Simulation summary

Q: What does DFT-HSE06 give for Au2Sc7Te2 (space group Imm2)?
A: The mass density is 6.31 g/cc and the energy relative to the most stable decomposition products is 33 meV/atom.

Q: What does DFT-r2SCAN give for delafossite CoCuO2?
A: The volume is 9.8 Å3/atom.
Measurements on it find a volume of 10.05 Å³/atom (diffraction).

Q: What does AMSET without the carriers' screening of phonons (r2SCAN's bands fitted to HSE06's, with spin-orbit coupling) give for AlSiCN (space group P3m1)?
A: The AMSET-calculated hole mobility μh at 900 K is 8 cm2/V·s, the p-type PF_max (AMSET, 900 K) is 16.6 μW/(cm K²), the Seebeck coefficient calculated with AMSET at 900 K and a hole concentration of 10¹⁹ cm⁻³ is 507 uV/K, the ZT_max (p-type, T = 900 K, κph assumed) is 0.89, the AMSET hole mobility along the second-best axis at 900 K is 11 cm2/V·s and the 1/τ_POP (holes, pure crystal, 900 K) is 177.0 per ps.

Task: estimate the r2SCAN+rVV10 result for AgNb2Se4 (space group Pmc21).
Answer: bulk elastic modulus 62 GPa